sodium gold fluoride NaAuF4 [I4/mcm]
functional: DFT-PBE
bulk modulus K: 27 GPa

Ta2O3Cl4 [C2/m]
functional: r²SCAN+rVV10
calculated energy gap: 3.41 eV

Li3MgPt2Sb2 [I-42d]
functional: DFT (r2SCAN)
ΔHf: -0.72 eV atom⁻¹

NaSbTeSe [Cc]
functional: HSE06+D3
ΔHf: -0.61 eV atom⁻¹

barium strontium lead fluoride BaSr2PbF8 [I4/mmm]
functional: r²SCAN0
mean atomic volume: 17.1 Å^3/atom

nickel zirconium sulfide Ni2Zr3S6 [R3]
functional: DD-r²SCANH with spin-orbit coupling
Eg^dir − Eg (DD-r2SCANH): 0.58 eV

lithium nickel arsenide LiNi4As2 [P42/mnm]
functional: DFT (r2SCAN)
magnetic moment per atom: 0.00 Bohr magnetons per atom

orthorhombic YNiO3, double counting: following, kelvin: 600
functional: PBEsol+DMFT at 600 K, paramagnetic
band gap of the paramagnetic state from DMFT: 0.0 eV
m*/m_band (DMFT): 3.1
Sommerfeld constant per formula unit calculated within DMFT: 14.9 mJ/(mol K²)
largest long-lived local moment along one axis in paramagnetic DMFT: 0.7 μB
largest instantaneous local magnetic moment along one axis from DMFT: 1.41 μB

BaPtSn [P213]
functional: hybrid DFT (HSE06)
calculated energy gap: 0.00 eV

thorium titanium nitride ThTi2N4 [Pbcm]
functional: DFT (r2SCAN)
calculated minimum vertical gap between the valence and conduction bands: 0.97 eV

K3ZnP2H [Cm]
functional: hybrid DFT (HSE06)
calculated minimum vertical gap between the valence and conduction bands: 2.17 eV

barium thorium arsenide Ba2ThAs2 [R-3m]
functional: r²SCAN+rVV10
mean atomic volume: 38.8 Å^3/atom

RbPF6 [R-3], gap: HSE06
functional: the Bethe-Salpeter equation (on r²SCAN's bands, from HSE06's gap)
first optically allowed excitonic transition energy (using the HSE06 bandgap): 8.56 eV

NiSiP2 [P-4m2]
functional: DFT (r2SCAN)
ΔHf: -0.32 eV atom⁻¹

LaBiO2Te [Cmcm]
functional: an optimally tuned hybrid (PBE-based)
tuned short-range exact-exchange mixing parameter: 26.9 %
spatial spread of the Wannier orbital on which the hybrid functional is tuned: 3.83 Å²

Li5Hg2As3Se12 [Pc]
functional: DFT (r2SCAN)
mean atomic volume: 25.4 Å^3/atom

yttrium nickel silicide YNi4Si2 [I4/mcm]
functional: DFT (r2SCAN)
ΔHf: -0.61 eV atom⁻¹

Li7Ge2O6F3 [Cmc21]
functional: the Bethe-Salpeter equation (on r²SCAN's bands)
BSE-calculated electron–hole binding energy of the lowest-lying spin-singlet exciton: 1.101 eV
splitting between the lowest singlet and the lowest bright exciton: 0.000 meV
energy spacing from the lowest singlet exciton (S1) to the first nondark one: 0.000 meV
total oscillator strength f_tot of the first bright exciton: 0.81 per nm³
oscillator strength of the first bright exciton along its strongest polarization direction: 2.4 per nm³
singlet–triplet energy gap ΔEST: 223.2 meV

NbV(BO3)2 [P-1]
functional: r²SCAN+U
ΔHf: -2.62 eV atom⁻¹

α-GeSe
functional: r²SCAN+rVV10
mean atomic volume: 23.6 Å^3/atom
experimental value: volume 22.57 Å³/atom (diffraction)

Nb2SeI6 [Cc]
functional: r²SCAN+rVV10
ΔHf: -0.62 eV atom⁻¹

Cs2AgSbI6 [P-3m1]
functional: r²SCAN+rVV10
ΔHf: -0.95 eV atom⁻¹

AgFe2OF5 [Imm2]
functional: r²SCAN+U
magnetic moment per atom: 0.00 Bohr magnetons per atom

PrSeS [P21/c]
functional: DFT (r2SCAN)
formation energy ΔEcp relative to the most competing phases: 46 meV/atom

K4PdP2S8 [P-1]
functional: r²SCAN+rVV10
magnetic moment per atom: 0.00 Bohr magnetons per atom

cesium sodium thallium hydride Cs2NaTlH6 [Fm-3m]
functional: DFT (r2SCAN)
ΔHf: -0.05 eV atom⁻¹

silver indium zirconium sulfide AgInZr2S6 [P-31m]
functional: hybrid DFT (HSE06)
mean atomic volume: 23.1 Å^3/atom

Cs2RbI3 [C2/m]
functional: HSEsol
calculated minimum vertical gap between the valence and conduction bands: 4.82 eV
calculated band-gap energy (incl. SOC): 4.48 eV
theoretical density: 3.76 g/cc
formation energy ΔEcp relative to the most competing phases: 2 meV/atom

intermetallic Mn3Pd11 [Cmmm]
functional: DFT-PBE
mean atomic volume: 15.1 Å^3/atom

LuTiO3 perovskite
functional: r²SCAN+U+rVV10
highest magnetic moment on any atom: 0.68 μB
magnetization: 0.21 T
energy gain of the FM state over the most stable alternative spin configuration: 4 meV per magnetic atom

potassium nickel iodide K2NiI6 [P4/mnc]
functional: r²SCAN+rVV10
magnetic moment per atom: 0.00 Bohr magnetons per atom

K2VO2(AsO4) [P21]
functional: DFT (r2SCAN)
theoretical density: 2.76 g/cc
formation energy ΔEcp relative to the most competing phases: 21 meV/atom
E_coh: 4.72 eV atom⁻¹